Q: What does PBE give for W4VN5 [I4/m] (at 3 GPa)?
A: The density of states within about 0.2 eV of the Fermi level is 0.508 states/eV per atom, the spin polarisation near the Fermi level is 55.41 % and the largest spin moment on one atom is 2.122 μB.

Task: estimate the PBE+D3(BJ) result for Bi2OSCl2 [P-4m2].
Answer: calculated band gap 1.25 eV

Task: estimate the PBEsol result for HgS2 [Pa-3] (remark: doubtful: the cell is unstable against strain in DFT).
Answer: bulk modulus 81 GPa

Q: What does r2SCAN give for MgZr2N3Cl [P4/mmm]?
A: The elastic constant C44 is 20.47 GPa and the Poisson's ratio (Hill average) is 0.319.

Task: estimate the PBEsol result for Ag2GaAlO4 [C2/m] (at 10 GPa).
Answer: longest distance from O to its first shell of neighbours 1.970 Å and change in volume -5.721 %

Q: What does HSE06@PBE give for SnGeSSe [Pmc21]?
A: The calculated band gap is 0.95 eV.

Task: estimate the CHGNet 0.3.0 (machine-learned potential) result for CaCeFe2O6 [R32].
Answer: volume 11.8 Å³ per atom

Task: estimate the PBE+D3(BJ) result for ordered ReS1.5Se0.5 [P3m1].
Answer: volume 17.3 Å³ per atom

Q: What does PBE give for Ga5AlAs6 [P3m1] (-0.8% uniaxial strain along [1-100])?
A: The volume is 23.8 Å³ per atom.

Task: estimate the r2SCAN result for DyPt2Si2 [P4/nmm].
Answer: volume 17.3 Å³ per atom

Task: estimate the PET-OMat-S (machine-learned potential) result for Y2FeAlO6 [Fm-3m] (remark: without LO-TO splitting).
Answer: top optical phonon 905 cm⁻¹

Experimentally, CdV2O4 (I41/amd) has an ordered moment of 1.19 μB (powder, for V).
Task: estimate the PBE+U result for CdV2O4 [I41/a].
Answer: largest spin moment on one atom 1.910 μB